At the PET-OMAD-S+D3(BJ) (machine-learned potential) level, La3AlS6 (lanthanum aluminum sulfide) [P3m1, #156] shows a heat of formation of -1.68 eV per atom.
According to PBEsol, RbCrSe2 (rubidium chromium selenide) [I-4m2, #119] has a heat of formation of -0.60 eV per atom.
According to PBEsol, BaSrWAlO6 [F-43m, #216] has a heat of formation of -2.80 eV per atom.
At the HSE06 level, MgHN [Ama2] (remark: doubtful: it includes the strain energy of another functional's geometry) shows a heat of formation of -0.67 eV per atom.
At the LDA level, YTa2Rh3 intermetallic [P4/mmm, #123] shows a heat of formation of -0.47 eV per atom.
According to r2SCAN+rVV10, ordered Zr0.5Ti0.5Si [Pmc21, #26] has a heat of formation of -0.87 eV per atom.
According to rVV10, ZnBiI (zinc bismuth iodide) [Cmcm, #63] has a heat of formation of -0.37 eV per atom.
According to PBEsol, MgGeP2 [Pna21, #33] has a heat of formation of -0.30 eV per atom.
According to optB88-vdW, HfZr2CN2 [Immm, #71] has a heat of formation of -1.72 eV per atom.
According to r²SCAN, Ti2SiN [R-3m, #166] has a heat of formation of -1.20 eV per atom.
According to r²SCAN, Au4In2Sn3BiSb2 [I-42m, #121] has a heat of formation of -0.05 eV per atom.
At the HSE06 level, alpha′-Ag3In [Pm-3m, #221] shows a heat of formation of -0.07 eV per atom.
At the PBEsol level, Ta4Zr2C3 (tantalum zirconium carbide) [P3m1, #156] shows a heat of formation of -0.61 eV per atom.
At the MACE-MPA-0 (machine-learned potential) level, MgIn3Sc4Ni2 intermetallic [Amm2, #38] shows a heat of formation of -0.34 eV per atom.
According to TPSS, MnIn4 intermetallic [Im-3m, #229] (remark: doubtful: it includes the strain energy of another functional's geometry) has a heat of formation of 0.08 eV per atom.
According to r²SCAN, SnHg4Se4Te [I-4m2, #119] has a heat of formation of -0.20 eV per atom.
At the LDA level, CaSb2SnO6 [R3, #146] shows a heat of formation of -2.02 eV per atom.
According to RPA@r2SCAN, NiSi (nickel silicide) [Immm, #71] (remark: doubtful: it includes the strain energy of another functional's geometry) has a heat of formation of -0.21 eV per atom. In experiments on NiSi (Pnma), the formation enthalpy is -86.3 kJ/mol, or -0.447 eV/atom.
At the LDA level, ordered Rb0.5K0.5ZnAs [P-3m1, #164] shows a heat of formation of -0.43 eV per atom.
At the AM05 level, CaNi2AgZn2 [P-3m1] shows a heat of formation of -0.10 eV per atom.
According to PBEsol, ZrRuAl intermetallic [P-62m, #189] has a heat of formation of -0.61 eV per atom.
According to PBEsol, KScIn2Br6 (potassium scandium indium bromide) [R3, #146] has a heat of formation of -1.40 eV per atom.
According to HSE06, Ti2MoRu intermetallic [Fm-3m, #225] has a heat of formation of -0.44 eV per atom.
According to PBEsol, La6In2NO [Fm-3m] has a heat of formation of -1.24 eV per atom.